DFT results

Calculations on ScGaN₂ (scandium gallium nitride) (P3m1) with DFT-LDA yield a calculated largest gap near EF of 2.075 eV and a calculated energy separation between the highest filled and lowest empty states of 2.075 eV.

With HSE06 hybrid DFT, we obtain for an Ir-for-Ti substitution in ramsdellite titanium(IV) oxide (1 in 8) a calculated largest gap near EF of 1.702 eV, a calculated energy separation between the highest filled and lowest empty states of 1.702 eV, a net spin magnetic moment per cell of 1 μ_B and a largest single-site spin moment (m_max) of 0.568 μ_B. In experiments on undoped TiO2 (anatase, I41/amd), the band gap is 3.2 eV.

With DD-PBE0, we obtain for a Zn-for-Mn substitution in Ca₃MnNiO₆ (calcium manganese nickel oxide) (R3̄c) (1 in 4) (remark: not the ground state) a calculated largest gap near EF of 2.710 eV, a calculated energy separation between the highest filled and lowest empty states of 0.804 eV, a net spin magnetic moment per cell of 19 μ_B and a largest single-site spin moment (m_max) of 2.634 μ_B.

With optB86b-vdW, we obtain for Cs4AuHCl2 (P2/m) a calculated largest gap near EF of 2.276 eV and a calculated energy separation between the highest filled and lowest empty states of 2.276 eV.

With DD-RSH-CAM, we obtain for aluminium antimonide a calculated largest gap near EF of 1.787 eV and a calculated energy separation between the highest filled and lowest empty states of 1.787 eV. Experiment gives it a band gap of 1.6 eV (sphalerite, 298 K).

Calculations on CaNaClBr₂ (Cmcm) with GGA-PBEsol yield a calculated largest gap near EF of 4.199 eV and a calculated energy separation between the highest filled and lowest empty states of 4.199 eV.

Calculations on S substituting for Se in NaGdSe2 (R-3m) (12.5% S) with PBE0-1/3 yield a calculated largest gap near EF of 3.561 eV, a calculated energy separation between the highest filled and lowest empty states of 3.561 eV, a net spin magnetic moment per cell of 28 μ_B and a largest single-site spin moment (m_max) of 7.037 μ_B.

Calculations on Y₃NiAlS₇ (yttrium nickel aluminum sulfide) (P6₃) with HSE06 hybrid DFT yield a calculated largest gap near EF of 2.544 eV, a calculated energy separation between the highest filled and lowest empty states of 2.544 eV and a largest single-site spin moment (m_max) of 1.484 μ_B.

With HSE06 hybrid DFT, we obtain for a Ta-for-Mg substitution in ringwoodite (dimagnesium silicate) (1 in 8) a calculated largest gap near EF of 4.202 eV, a calculated energy separation between the highest filled and lowest empty states of 1.495 eV and a net spin magnetic moment per cell of 1 μ_B. In experiments on undoped Mg2SiO4 (forsterite, Pnma), the band gap is 8.4 eV (single crystal).

Calculations on an In-for-Y substitution in M-yttrium orthoniobate (1 in 4) with HSE06 hybrid DFT yield a calculated largest gap near EF of 4.727 eV and a calculated energy separation between the highest filled and lowest empty states of 4.727 eV. In the lab, undoped YNbO4 (monoclinic fergusonite, C2/c) shows a band gap of 4.55 eV (powder, UV-vis diffuse reflectance).

Calculations on Zn₃AsCl₃ (Pm) with HSE06 hybrid DFT yield a calculated largest gap near EF of 2.120 eV and a calculated energy separation between the highest filled and lowest empty states of 2.120 eV.

Calculations on V₂IrCoGe₂ (vanadium iridium cobalt germanide) (Pm) with DFT-LDA yield a calculated largest gap near EF of 0.359 eV and a calculated energy separation between the highest filled and lowest empty states of 0.359 eV.

Calculations on a Ga-for-B substitution in CsB₂TaO₆ (Pmn2₁) (12.5% Ga) with HSE06 hybrid DFT yield a calculated largest gap near EF of 5.532 eV and a calculated energy separation between the highest filled and lowest empty states of 5.532 eV.

With HSE06 hybrid DFT, we obtain for Hg substituting for Ag in chalcopyrite AgGaSe2 (I-42d) (25% Hg) a calculated largest gap near EF of 0.738 eV and a calculated energy separation between the highest filled and lowest empty states of 0.000 eV. In the lab, undoped AgGaSe2 (I-42d) shows a band gap of 1.83 eV.

With r2SCAN meta-GGA, we obtain for a Si-for-Bi substitution (6-fold site) in triclinic bismuth orthoniobate (1 in 4) (remark: doubtful) a calculated largest gap near EF of 1.593 eV. In the lab, undoped BiNbO4 (P-1) shows a band gap of 3.36 eV (powder, diffuse reflectance).

With DD-r2SCANH, we obtain for a neutral Si vacancy in SnGe₂SiSe₈ (P4̄) (48-atom cell) a calculated largest gap near EF of 1.742 eV and a calculated energy separation between the highest filled and lowest empty states of 1.742 eV.